Calculated properties

La₂YIn₉ (P4/mmm, no. 123)
functional: r2SCAN
average volume per atom: 26.2 Å^3/atom

CePd₂P₂ (I4/mmm, no. 139)
functional: r2SCAN
average volume per atom: 17.2 Å^3/atom

Tl₂PaPuSe₄ (P2/m, no. 10)
functional: r2SCAN+rVV10
average volume per atom: 29.6 Å^3/atom

KBS₂O₈ (P4/ncc, no. 130)
functional: r2SCAN
average volume per atom: 12.6 Å^3/atom

Na₂AgBiBr₆ (R3, no. 146)
functional: r2SCAN+rVV10
average volume per atom: 29.8 Å^3/atom

In₇Ga₃Sn₂ (P2/m, no. 10)
functional: r2SCAN
average volume per atom: 26.7 Å^3/atom

ZnO (Pbca)
functional: r2SCAN
average volume per atom: 12.4 Å^3/atom
lab value: ZnO (P63mc): volume = 11.90 Å³/atom (293 K, diffraction)

Rb₅Br₄F (I4, no. 79)
functional: r2SCAN+rVV10
average volume per atom: 36.5 Å^3/atom